First-principles data

According to mTASK, a (110) slab of Ge5Te6 (#12) (film 11.6 angstroms in thickness) has a calculated minimum direct band gap of 0.658 eV.

In the lab, FeAs (Pnma) shows a band gap of 0 eV (metallic, no gap). At the DFT (PBEsol) level, westerveldite (iron arsenide) (remark: not the ground state) shows a calculated Eg of 0.00 eV.

At the r2SCAN+rVV10 level, a neutral missing Te atom (V(Te)) in Pt2Se3Te (#10) (24-atom host supercell, chemical potentials taken from the elemental phases) shows a formation energy E_f of 1.99 eV.

According to DFT (r2SCAN), O substituting for F (O(F)) in Fr2NaTlF6 (#225) (16.7% O doping) has a lattice parameter a of 9.100 angstrom, an average of the 2 shortest interatomic distances from the doping site of 2.332 angstrom and a relative variation of the volume per atom of -0.160 %.

At the DFT (r2SCAN) level, a (101) slab of Zr4TiZn (#123) (film 12.0 angstroms in thickness) shows a N(E) within ~0.2 eV of EF of 1.267 states/eV per atom.

According to mTASK, LaAuS2 (#12) has an average electron effective mass of 0.41 m_e.

At the DFT (PBEsol) level, K2TeSe3 (#14) shows a calculated Eg of 1.68 eV.

At the rev-vdW-DF2 level, Hf4Zr2GaBi2 (#38) (remark: doubtful: it includes the strain energy of another functional's geometry) shows a formation energy per atom of -0.36 eV per atom.

According to DFT (LDA), a (11-20) slab of Zr4RuAlC2 (#187) (film 8.1 angstroms in thickness) has a N(E) within ~0.2 eV of EF of 0.671 states/eV per atom.

According to hybrid DFT (HSE06), a neutral missing K atom (V(K)) (6-fold site) in K3CrH6 (#225) (40-atom simulation cell) (remark: doubtful) has a calculated maximum bandgap in the neighbourhood of the Fermi energy of 1.378 eV.

At the HISS level, a (11-20) slab of Hg2Zn3SeTe4 (#160) (film 8.7 angstroms in thickness) (remark: doubtful: it includes the strain energy of another functional's geometry) shows a surface energy σ of 0.23 J/m2.

At the r2SCAN+rVV10 level, a neutral missing Fe atom (V(Fe)) in La3Fe2Cu2Si4 (#71) (33-atom simulation cell) shows a N(E) within ~0.4 eV of EF of 0.655 states/eV per atom.

According to hybrid DFT (HSE06), a (010) slab of LiCaGaN2 (#14) (film 10.3 angstroms in thickness) has a VBM depth below vacuum of 4.45 eV.

According to PET-OMat-S (machine-learned potential), a (10-10) slab of Mg3VRh4 (#166) (film 5.0 angstroms in thickness) has a surface energy σ of 1.77 J/m2.

According to hybrid DFT (HSE06), a neutral missing P atom (V(P)) (site 1 of 4) in PbP2O6 (#14) (72-atom host supercell, chemical potentials taken from the elemental phases) has a formation energy E_f of 10.93 eV.

According to PET-OMat-S (machine-learned potential), Ge substituting for Al (Ge(Al)) (site 4 of 4) in InGa3Al4N8 (#156) (1 out of 12) has a substitution energy of 2.81 eV.

According to vdW-DF-C09, Pd4AuIn (#12) has a N(E) within ~0.2 eV of EF of 0.448 states/eV per atom.

According to DFT (r2SCAN), a (10-10) slab of cesium manganese bromide (#194) (film 19.6 angstroms in thickness) (remark: not the ground state) has a surface energy σ of 0.11 J/m2.

Measurements on undoped CdSe (zincblende, F-43m) find a band gap of 1.7 eV (300 K). According to DFT (r2SCAN), Sn substituting for Se (Sn(Se)) in zinc-blende cadmium selenide (#216) (1 out of 16) has a calculated maximum bandgap in the neighbourhood of the Fermi energy of 0.382 eV and a calculated E_gap (HOMO-LUMO) of 0.000 eV.

According to HSE06+D3(BJ), Hf5S6Te4 (P3m1) (remark: doubtful: the average over energy may be far from the value at the Fermi level itself, and can even change the other way) has a N(E) within ~0.4 eV of EF of 0.139 states/eV per atom.

According to BLYP, CaLaY2In8 (R3m) (remark: doubtful: it includes the strain energy of another functional's geometry) has a formation energy per atom of -0.24 eV per atom.

According to DFT (PBEsol), a neutral missing P atom (V(P)) in CrPO5 (#9) (28-atom host supercell, chemical potentials taken from the elemental phases) has a formation energy E_f of 9.06 eV.

According to DFT (r2SCAN), N substituting for O (N(O)) in anti-CdI2-type dititanium oxide (#164) (1 out of 9) has a lattice parameter a of 2.960 angstrom, a lattice parameter c of 4.796 angstrom, an average of the 6 shortest interatomic distances from the doping site of 2.096 angstrom and a relative variation of the volume per atom of 0.187 %.

According to rVV10, Hf2TaS5Te (Cm) has an atomic volume of 23.4 Å^3/atom.

According to HISS, the (10-10) surface of TaNiSi (P-62m) (21.2 Å film) has a vacuum work function of 3.72 eV.

According to hybrid DFT (HSE06), a neutral Pd self-interstitial (Pd(i)) in NiAs-type palladium monotelluride (32-atom simulation cell) has a N(E) within ~0.4 eV of EF of 0.416 states/eV per atom.

At the hybrid DFT (HSE06) level, a (100) slab of Ta2Ru5As (#55) (film 10.8 angstroms in thickness) (remark: doubtful: it includes the strain energy of another functional's geometry) shows a surface energy σ of 2.87 J/m2.

At the HISS level, a (001) slab of ZrIr (#63) (film 4.3 angstroms in thickness) (remark: doubtful: it includes the strain energy of another functional's geometry) shows a surface energy σ of 2.12 J/m2.

At the r2SCAN+D3(BJ)-ATM level, Cu substituting for Ga (Cu(Ga)) in zinc-blende gallium arsenide (1 out of 16) (remark: doubtful: the moment doesn't fit the electron count, so bands are partly filled on this k-mesh) shows a M_tot per cell of 0.889 μB and a largest single-site spin moment (m_max) of 0.166 μB.

At the hybrid DFT (HSE06) level, a neutral Ir-on-Ag antisite defect (Ir(Ag)) in Ru6IrAg (#123) (32-atom host supercell, chemical potentials taken from the elemental phases) (remark: doubtful: it includes the strain energy of another functional's geometry) shows a formation energy E_f of -2.70 eV.

At the DFT (PBEsol) level, a neutral missing N atom (V(N)) (site 2 of 3) in ZrTi7N8 (#65) (32-atom simulation cell) shows a N(E) within ~0.4 eV of EF of 0.413 states/eV per atom.

According to DFT (LDA), a neutral missing Y atom (V(Y)) (site 2 of 3) in Y5ZrSb6 (#12) (36-atom host supercell, chemical potentials taken from the elemental phases) (remark: doubtful: it includes the strain energy of another functional's geometry) has a formation energy E_f of 4.14 eV.